Calculated properties

1. La<sub>2</sub>NiSnO<sub>6</sub> (#123): PBEsol volume per atom 12 Å³ per atom
2. IrPtSi<sub>2</sub> (#11): LDA volume per atom 14 Å³ per atom
3. Cs<sub>3</sub>ZnCl<sub>5</sub> (#140): MACE-MPA-0+D3(BJ) (machine-learned potential) volume per atom 35 Å³ per atom [measured: volume = 34.39 Å³/atom (292 K, diffraction)]
4. Cs<sub>4</sub>SnPI<sub>3</sub> (#187): PET-MAD-S 1.6 (machine-learned potential) volume per atom 57 Å³ per atom
5. Si<sub>5</sub>C<sub>4</sub>Ge (#119): r2SCAN volume per atom 12 Å³ per atom
6. KNi<sub>3</sub>Sn<sub>3</sub> (#59): PBE volume per atom 20 Å³ per atom
7. LuZn<sub>3</sub>PAs<sub>2</sub> (#187), [0001] axis strained uniaxially by -0.5%: rev-vdW-DF2 volume per atom 25 Å³ per atom
8. Pt3PdGeSi3 (Pm): revPBE volume per atom 16 Å³ per atom
9. InSb (indium antimonide): r2SCAN volume per atom 35 Å³ per atom [measured: volume = 33.98 Å³/atom (diffraction)]
10. CuNiSe<sub>2</sub> (#156), -2% (0001) biaxial strain: PET-OMat-S (machine-learned potential) volume per atom 18 Å³ per atom
11. Al<sub>2</sub>PN (#115), pressurized to 2 GPa: PBEsol volume per atom 15 Å³ per atom
12. SrTaNb2O6 (Amm2), -2% biaxial strain in the (100) plane: r2SCAN volume per atom 12 Å³ per atom